Calculated properties

| crystal | symmetry | case | functional | bulk elastic modulus [GPa] | measured |
|---|---|---|---|---|---|
| Co | Fm-3m | - | DFT-r2SCAN | 212 | bulk modulus 182 GPa (300 K) |
| 4H-Ge | P63/mmc | started as P63/mmc | RPBE | 54 | Ge (diamond, Fd-3m): bulk modulus 75 GPa (single crystal, adiabatic) |
| ordered Cd0.8Zn0.2Se0.8Te0.2 | R3m, no. 160 | - | MACE-MPA-0+D3(BJ) (machine-learned potential) | 45 | - |
| LiRhO2 | R-3m, no. 166 | same cell size and shape as LiCoO2 | DFT-PBEsol | 263 | - |
| CdAl2O4 | Fd-3m, no. 227 | same cell size and shape as ZnAl2O4 | CHGNet 0.3.0 (machine-learned potential) | 268 | - |
| WO2 | Pa-3, no. 205 | - | DFT (LDA) | 336 | - |
| ScInGa2O6 | R3, no. 146 | - | MACE-MPA-0 (machine-learned potential) | 159 | - |
| YGaO3 | C2/m, no. 12 | - | MACE-MPA-0 (machine-learned potential) | 126 | - |
| W7Re | C2/m, no. 12 | - | SevenNet-0 (machine-learned potential) | 308 | - |
| ordered Mg0.5Cd0.5CaO2 | P3m1, no. 156 | - | PET-OMat-S (machine-learned potential) | 93 | - |
| KZn4As3 | P4/mmm, no. 123 | - | DFT-PBEsol | 37 | - |
| ordered Hf0.5Ti0.5VSi2 | Pm, no. 6 | - | PET-OMat-S (machine-learned potential) | 155 | - |
| Mg3SnS2Te2 | P4/mmm, no. 123 | - | PET-OMat-S (machine-learned potential) | 47 | - |
| cubic BP | - | - | GFN1-xTB (tight binding) | 163 | bulk modulus 173 GPa (zinc blende, elastic measurements) |
| TiNbCo2Si2 | P21/m, no. 11 | - | PET-OMat-S (machine-learned potential) | 190 | - |
| GaAl2Bi3 | P3m1, no. 156 | same cell size and shape as GaAl2Sb3 | PET-MAD-S 1.6 (machine-learned potential) | 65 | - |
| TaGaSi | P3212, no. 153 | - | PET-OMat-S (machine-learned potential) | 148 | - |
| Sr2CuTeO6 | Fm-3m, no. 225 | - | DFT-PBE | 119 | - |
| Pb3Si3N8 | R3, no. 146 | - | PET-MAD-S 1.6 (machine-learned potential) | 145 | - |
| Cu12Sn3Sb | Pmm2, no. 25 | - | MACE-MPA-0 (machine-learned potential) | 104 | - |
| spinel Cd2SnO4 | - | - | MACE-MPA-0 (machine-learned potential) | 113 | - |
| Rh | Fm-3m, no. 225 | - | GFN1-xTB (tight binding) | 192 | bulk modulus 274.68 GPa |
| ordered Sr0.5Ba0.5ZrO3 | Fm-3m, no. 225 | - | MACE-MPA-0 (machine-learned potential) | 153 | - |
| AlN | Fm-3m | - | DFT-PBEsol | 264 | bulk modulus 295 GPa (powder, diamond anvil cell equation of state) |